First-principles data

| Crystal | Space group | System | Theory | Volume per atom [Å^3/atom] | experimental value |
|---|---|---|---|---|---|
| TiPt3Ag2 | Cmmm, no. 65 | - | PBEsol | 15.4 | - |
| MnCo3 | P63/mmc, no. 194 | - | MEAM (force field) | 11.2 | - |
| MnFe2PtCo2 | Cmmm, no. 65 | - | PET-OMat-S (machine-learned potential) | 12.7 | - |
| Li2CaAg2Sb2 | R-3m, no. 166 | - | PBEsol | 21.0 | - |
| HfTa | Pm-3m, no. 221 | -0.75% (001) biaxial strain | r2SCAN | 20.0 | - |
| hexagonal close-packed Ti | - | - | WC | 16.7 | volume = 17.66 Å³/atom (diffraction) |
| SrCu3Al2 | P6/mmm, no. 191 | - | PBEsol+D3(BJ) | 16.0 | - |
| rutile MgF2 | - | -1% (001) biaxial strain | r2SCAN | 10.6 | unstrained MgF2 (P42/mnm): volume = 10.73 Å³/atom (diffraction) |